First-principles data

According to r2SCAN, a nanosheet of GaN has a conduction band minimum below the vacuum level of 2.78 eV. At the PET-MAD-S 1.6 (machine-learned potential) level, ordered PbS0.5Se0.5 [P4/nmm] (+0.75% (001) biaxial strain) shows an E_strain of 1.281 meV per atom and a mean in-plane stress σ_∥ (positive = tensile) of 0.952 GPa. According to PW91, LaSi2TaO8 [I-4m2] (at 2.5 gigapascals) has a calculated minimum direct band gap of 3.238 eV. As measured, ZrGeO4 (I41/a) has a volume of 10.41 Å³/atom (diffraction). At the PBEsol level, scheelite ZrGeO4 shows a volume per atom of 10.4 A^3/atom.